First-principles data

r2SCAN+D3(BJ) run on Al3BiInP3 (space group P3m1, #156), at 3 GPa finished: volume = 23 Å³ per atom
r²SCAN run on C4SiTi2W (space group P3m1, #156) (remark: without LO-TO splitting) finished: ω_max(Γ) = 800 1/cm
mBEEF run on ordered In0.5Al0.5P0.75As0.25 (space group P-4m2, #115), +3% [110] uniaxial strain, lateral dimensions fixed finished: calculated min. direct gap = 1.516 eV
GFN1-xTB (tight binding) run on ordered Ge0.2Si0.8C (space group I-4m2, #119) (remark: without LO-TO splitting) finished: ω_max(Γ) = 754 1/cm
LDA run on A15 SnZr3 finished: volume = 21 Å³ per atom; vs experiment: volume = 22.31 Å³/atom (diffraction)
r²SCAN run on Fe4PdTi (space group F-43m, #216) (remark: doubtful) finished: E_form = -0.1 eV/atom
PET-OMat-S (machine-learned potential) run on AgLaSrY (space group P4mm, #99) finished: bulk modulus B = 25 GPa
rSCAN run on Ge2N2O (space group I4/mmm, #139) finished: density of states N(E) averaged over approximately E_F ± 0.2 eV = 0.078 states/eV per atom
HSE06 run on ordered Hf3Mo0.5W0.5Co2 (space group I4/mmm, #139) finished: volume = 16 Å³ per atom
LDA run on Cd2CuGaS4 (space group I-4, #82) finished: E_form = -0.7 eV/atom
r²SCAN run on BiI6InRb2 (space group R3, #146), at 1 GPa (remark: without LO-TO splitting) finished: ω_max(Γ) = 117 1/cm
r2SCAN+D3(BJ) run on Hf2S10Sn3 (space group P-3m1, #164) finished: volume = 23 Å³ per atom